{"compound": "trigonal HfSnS₄", "space_group": "P3m1, trigonal", "system": "in the unit cell of SnPtS₄", "method": "PBE+D3(BJ)", "CBM effective mass [m_0]": 0.53}
{"compound": "polar orthorhombic hafnium oxide", "space_group": "Pca2₁, orthorhombic", "system": "at 7.5 GPa", "method": "r²SCAN", "CBM effective mass [m_0]": 1.73}
{"compound": "Sb2Ti2O7", "space_group": "Fd-3m", "method": "GGA-PBEsol", "CBM effective mass [m_0]": 0.68}
{"compound": "orthorhombic Al₃PAs₂", "space_group": "Cmc2₁, orthorhombic", "system": "uniaxially strained by +3% along [010]", "method": "rSCAN", "CBM effective mass [m_0]": 0.32}
{"compound": "monoclinic Mo₃CrO₁₂", "space_group": "Pm, monoclinic", "system": "uniaxial strain ∥ [010]: +1%, transverse dimensions constant", "method": "rVV10", "remark": "doubtful: the k-points may have missed a band edge, or a crossing of bands", "CBM effective mass [m_0]": 1.68}
{"compound": "rhombohedral zinc silicon nitride (ZnSiN₂)", "space_group": "R3m, rhombohedral", "method": "GGA-PBE", "CBM effective mass [m_0]": 0.20}
{"compound": "orthorhombic sodium peroxide (NaO)", "space_group": "Immm, orthorhombic", "method": "r²SCAN", "CBM effective mass [m_0]": 0.76}
{"compound": "rhombohedral Li₄NCl", "space_group": "R3̄m, rhombohedral", "system": "biaxially strained by -2% in the (0001) plane", "method": "GLLB-SC", "CBM effective mass [m_0]": 0.48}
{"compound": "monoclinic ordered SnS₁.₂₅Se₀.₇₅", "space_group": "Cm, monoclinic", "system": "biaxially strained by -0.5% in the (001) plane", "method": "GGA-PBEsol", "CBM effective mass [m_0]": 0.36}
{"compound": "ZnSnO2", "space_group": "P4/nmm", "method": "PBE+D3(BJ)", "CBM effective mass [m_0]": 0.37}
{"compound": "tetragonal sodium tetrathiostannate (Na₄SnS₄)", "space_group": "P4̄2₁c, tetragonal", "system": "uniaxially strained by -2% along [110]", "method": "r²SCAN", "CBM effective mass [m_0]": 0.36}
{"compound": "wurtz-stannite SnCdLi₂S₄", "system": "biaxially strained by +2.4% in the (001) plane", "method": "rev-vdW-DF2", "CBM effective mass [m_0]": 0.25}
{"compound": "orthorhombic ordered Sn₀.₅Si₀.₅O₂", "space_group": "Cmmm, orthorhombic", "system": "at 6 GPa", "method": "SCAN", "CBM effective mass [m_0]": 0.29}
{"compound": "ferroelectric orthorhombic zirconia", "method": "r²SCAN", "remark": "doubtful", "CBM effective mass [m_0]": 1.91}
{"compound": "rhombohedral PbMgS₂", "space_group": "R3m, rhombohedral", "method": "WC", "CBM effective mass [m_0]": 0.53}
{"compound": "LiAgNb2O6", "space_group": "R3", "method": "GGA-PBE", "CBM effective mass [m_0]": 2.00}
{"compound": "rhombohedral GaY₄N₅", "space_group": "R3m, rhombohedral", "method": "SCAN", "CBM effective mass [m_0]": 0.23}
{"compound": "Cs5RbI6", "space_group": "P-3m1", "method": "GGA-PBEsol", "CBM effective mass [m_0]": 0.33}
{"compound": "Ge2SSe", "space_group": "P1", "method": "r²SCAN+rVV10", "CBM effective mass [m_0]": 0.28}
{"compound": "rock salt silver bromide", "space_group": "Fm3̄m, cubic", "method": "GGA-PBEsol", "CBM effective mass [m_0]": 0.18, "experiment": "electron mass = 0.215 m_e"}
{"compound": "AsB3O6", "space_group": "C2", "system": "+3% uniaxial strain along [001]", "method": "GLLB-SC", "CBM effective mass [m_0]": 1.45}
{"compound": "hexagonal CaFCl", "space_group": "P6₃/mmc, hexagonal", "system": "uniaxially strained by +1.5% along [11̄00]", "method": "PBE+D3", "CBM effective mass [m_0]": 0.56}
{"compound": "In2GaAlO6", "space_group": "Cm", "system": "-2% biaxial strain in the (001) plane", "method": "LAK", "CBM effective mass [m_0]": 0.27}
{"compound": "rhombohedral ordered Ge₀.₆Si₀.₄", "space_group": "R3m, rhombohedral", "system": "biaxially strained by -2.4% in the (0001) plane", "method": "LDA", "remark": "doubtful: the gap is so narrow that the bands may be inverted", "CBM effective mass [m_0]": 0.29}
{"compound": "orthorhombic Al₄GaInAs₆", "space_group": "C222, orthorhombic", "system": "biaxially strained by +1.2% in the (001) plane", "method": "LDA", "CBM effective mass [m_0]": 0.07}
{"compound": "rhombohedral GeBi₂Te₄", "space_group": "R3̄m, rhombohedral", "system": "biaxially strained by +1% in the (0001) plane", "method": "rev-vdW-DF2", "CBM effective mass [m_0]": 0.12}
{"compound": "tetragonal ordered In₀.₂₅Ga₀.₂₅Al₀.₅N", "space_group": "P4̄2m, tetragonal", "method": "GLLB-SC", "CBM effective mass [m_0]": 0.23}
{"compound": "WSSe", "space_group": "P3m1", "system": "+1.6% biaxial strain in the (0001) plane", "method": "GFN1-xTB (tight binding)", "CBM effective mass [m_0]": 0.65}
{"compound": "Cs2ReCl6", "space_group": "Fm-3m", "method": "r²SCAN", "CBM effective mass [m_0]": 1.86}
{"compound": "Ba2TiSnO6", "space_group": "P4/mmm", "system": "-1% biaxial strain in the (110) plane", "method": "SCAN", "CBM effective mass [m_0]": 0.39}
{"compound": "orthorhombic Ca₂Sr₂As₂O", "space_group": "Cmm2, orthorhombic", "system": "biaxially strained by +1% in the (100) plane", "method": "rev-vdW-DF2", "CBM effective mass [m_0]": 0.27}
{"compound": "monoclinic Zr₂HfGeO₈", "space_group": "Cm, monoclinic", "method": "GGA-PBEsol", "remark": "doubtful", "CBM effective mass [m_0]": 1.02}